DFT results

ordered Cs0.5K0.5NaTe [P4mm] by LDA (remark: doubtful: it includes the strain energy of another functional's geometry) → formation energy -1.0 eV/atom
Sr2CuSn3 [Cm] by MACE-MPA-0 (machine-learned potential) → bulk modulus 37 GPa
Ba3FeNb2O9 [P-3m1] by vdW-DF (remark: doubtful: it includes the strain energy of another functional's geometry) → formation energy -3.0 eV/atom
Mg2ZnO3 [I4/mmm], uniaxial strain ∥ [001]: -0.8% by HSE06 → calculated band gap 4.3 eV
Pb3Sn3S4Se2 [P3m1] by LDA → shear modulus (Hill average) 35.49 GPa, Young's modulus (Hill average) 89.25 GPa, elastic constant C11 108.2 GPa, elastic constant C12 30.99 GPa, elastic constant C13 46.56 GPa, elastic constant C33 87.11 GPa
Tl3TeI [C2/m] by r2SCAN+rVV10 → mean distance from the I site to its 5 nearest neighbours 3.542 Å
Ti2MoAl3 [Cmmm] by HSE06 → density of states within about 0.2 eV of the Fermi level 0.545 states/eV per atom
ordered KCuS0.5Se0.5 [Amm2] by PBEsol → bulk modulus 19 GPa
Sc2HfCu [P4/mmm], uniaxial strain ∥ [001]: -1% by BEEF-vdW → volume 20 Å³/atom
Ca2ZnO2ClBr [I4mm] by HISS → calculated band gap 4.2 eV
HgAlSCl [P3m1] by rVV10 → lowest optical phonon at the zone centre (negative if imaginary) 23.51 cm⁻¹
CuHg2GaTe4 [I-42m] by LDA → volume 30 Å³/atom
Y4Ga2O [I4/mmm] by PBEsol → volume 22 Å³/atom
CoGe2 [Cmce], under biaxial strain of -1.5% in the (001) plane by PBEsol (remark: without LO-TO splitting) → highest zone-center phonon 312 cm-1
AlB2N3 [Imm2], -1.5% uniaxial strain along [010] by PBEsol → energy relative to the unstrained cell 3.033 meV/atom, uniaxial stress, positive in tension -8.911 GPa
SrCO3 [Ama2] by SevenNet-l3i5 (machine-learned potential) → volume 15 Å³/atom [measured: SrCO3 (Pnma): volume = 12.84 Å³/atom (diffraction)]
Ti6O [P-31m] by WC (remark: doubtful: it includes the strain energy of another functional's geometry) → formation energy -0.8 eV/atom
Ga3B2Bi5 [I-4m2] by vdW-DF2 → formation energy 0.4 eV/atom
Rb2NaCaF6 [Fm-3m], at 12 GPa by LDA (remark: doubtful: a missing or small moment may come from starting with too little spin, or none) → density of states within about 0.2 eV of the Fermi level 1.699 states/eV per atom
YRu2GeSi [I4mm] by PBEsol → density of states within about 0.2 eV of the Fermi level 0.540 states/eV per atom, shear modulus (Hill average) 72.58 GPa, Young's modulus (Hill average) 188.4 GPa, elastic constant C11 247.0 GPa, elastic constant C12 112.3 GPa, elastic constant C13 113.0 GPa
InGa2Al3As4Sb2 [Cm], uniaxial strain ∥ [100]: +1.5% by r²SCAN (remark: without LO-TO splitting) → highest zone-center phonon 354 cm-1
YAgOS [R-3m], in the YAgOSe lattice by TASK → calculated band gap 1.8 eV
ordered In0.25Al0.75P0.75Sb0.25 [R3m] by PET-OMAD-S (machine-learned potential) → formation energy -0.3 eV/atom
Ba2NCl [R-3m] by PBEsol (remark: doubtful) → mean electronic relative permittivity 5.269, long-wavelength refractive index (mean over directions) 2.296
ordered Cd0.2Zn0.8O [R3m], under biaxial strain of +3% in the (0001) plane by PBEsol → lowest optical phonon at the zone centre (negative if imaginary) 39.72 cm⁻¹
Rh8PdPt [P4/m] by MS-PBEl → density of states within about 0.2 eV of the Fermi level 1.386 states/eV per atom
CaHfGeO5 [C2/c] by SevenNet-0 (machine-learned potential) → volume 14 Å³/atom
GdVO4 [P4/nbm], -3% uniaxial strain along [110], other dimensions held by r²SCAN → lowest optical phonon at the zone centre (negative if imaginary) 108.0 cm⁻¹
CdAu2Sn [Fm-3m] by vdW-DF-cx → volume 20 Å³/atom
Y2O3 [P63/mmc] by DD-PBE0 → calculated smallest direct gap 5.820 eV [measured: Y2O3 (Ia-3): band gap = 5.6 eV (approximate value)]
BaYSe2F [P4/mmm], under biaxial strain of -3% in the (001) plane by r2SCAN+D3(BJ) → lowest optical phonon at the zone centre (negative if imaginary) 41.48 cm⁻¹, mean electronic relative permittivity 5.185, long-wavelength refractive index (mean over directions) 2.277, birefringence (extraordinary less ordinary index) -0.329
BaLaAu2As2 [P-3m1], in the BaLaNi2As2 lattice by r²SCAN → calculated band gap 0.0 eV